We ran PBEsol on pyrophanite (MnTiO3) (space group No. 148) (under biaxial strain of -4.5% in the (0001) plane) and found that its atomic volume is 10.1 Å3/atom. Measurements on unstrained MnTiO3 (R-3) find a volume of 10.89 Å³/atom (diffraction). When orthorhombic SiGe7 (space group No. 38) is calculated with PET-MAD-S 1.6 (machine-learned potential), the lowest q = 0 optical phonon frequency ν_opt (minus sign if imaginary) is 59.98 1/cm.